First-principles data

Mg5PdIn [P4/mmm, #123] by HISS → volume 21.4 Å³/atom
inverse Heusler Fe2CoSi [F-43m, #216], -0.75% biaxial strain in the (001) plane by PET-OMat-S (machine-learned potential) (remark: without LO-TO splitting) → highest zone-center phonon frequency 323 cm-1
gamma-Ge3N4 [Fd-3m, #227] by DFT (PBEsol) → lowest optical phonon at the zone centre (negative if imaginary) 149.0 cm⁻¹, mean electronic relative permittivity 6.931, long-wavelength refractive index (mean over directions) 2.633, birefringence (extraordinary less ordinary index) 0.000; vs experiment: refractive index 2.4 (Brillouin scattering combined with laser ultrasonics)
YAlCO [P63mc] by MS-B86bl → formation energy -1.66 eV/atom